| Formula | Symmetry | Method | Remark | Formation enthalpy [eV/atom] | expt. |
|---|---|---|---|---|---|
| ordered Ta0.375Nb0.625 | R32 | LAK | doubtful: it includes the strain energy of another functional's geometry | 0.08 | - |
| In2Rh | Fm-3m | PBEsol | - | -0.29 | - |
| InSb4Se7 | P-3m1 | optPBE-vdW | - | -0.29 | - |
| CO2 phase I | - | r2SCAN+D3(BJ)-ATM | - | -1.41 | - |
| CrS8TiZr2 | P-3m1 | r2SCAN+rVV10 | - | -1.49 | - |
| Sc3Si4Zn4 | Immm | r2SCAN | - | -0.41 | - |
| Co2LiSi | Fm-3m | RPA@PBEsol | doubtful: it includes the strain energy of another functional's geometry | -0.30 | - |
| WMo2S2Se2Te2 | P3m1 | r2SCAN | doubtful: it includes the strain energy of another functional's geometry | -0.59 | - |
| CaCoIn2 | Cmcm | vdW-DF | doubtful: it includes the strain energy of another functional's geometry | -0.09 | - |
| CdS2Te2Zn3 | R3m | vdW-DF-cx | - | -0.52 | - |
| GeHgK2Se4 | I-42m | r2SCAN | - | -0.83 | - |
| NiSi | C2 | PBEsol | - | -0.37 | NiSi (Pnma): formation enthalpy = -86.3 kJ/mol |
| F6Li2Si | P321 | PBEsol | - | -3.17 | formation enthalpy = -704.4 kcal/mol (298 K) |
| NaGaSb | C2/m | PET-OMat-S (machine-learned potential) | - | -0.27 | - |
| HfMgNi4 | F-43m | PBEsol | - | -0.42 | - |
| P4PdSn3 | I-42m | SevenNet-l3i5 (machine-learned potential) | - | -0.08 | - |
| Ca3MgS4 | Cmmm | PBEsol | - | -2.00 | - |
| Cu3Pt4 | R3 | PBEsol | - | -0.10 | - |
| HfSe6SnSr2 | P4mm | r2SCAN | - | -1.27 | - |
| Mo2Sn3Se10 | C2/m | LDA | doubtful: it includes the strain energy of another functional's geometry | -0.32 | - |
| CoNiPd2Si4 | Pm | LAK | doubtful: it includes the strain energy of another functional's geometry | -0.25 | - |
| Au2GaMg | Fm-3m | RPA@r2SCAN | - | -0.34 | - |
| La4NbSSe2 | Fmmm | SevenNet-l3i5 (machine-learned potential) | - | -1.17 | - |
| Co2Fe5Pd | Imm2 | SevenNet-0 (machine-learned potential) | - | -0.06 | - |
| Al2CoTi | P4/mmm | RPA@r2SCAN | - | -0.44 | - |
| As4Ga5InP2 | P3m1 | LDA | doubtful: it includes the strain energy of another functional's geometry | -0.28 | - |
| SSe2Sn3Te3 | P3m1 | rev-vdW-DF2 | - | -0.20 | - |
| AsBePRb4 | R3m | WC | - | -0.36 | - |
| ReSnTe4 | P2/m | rev-vdW-DF2 | - | 0.03 | - |
| ZrAg3S4 | P-43m | MS2 | - | -0.47 | - |
| CLu2N2O2 | P-3m1 | PBEsol | - | -2.22 | - |
| Au4ScSn | F-43m | SevenNet-0 (machine-learned potential) | - | -0.33 | - |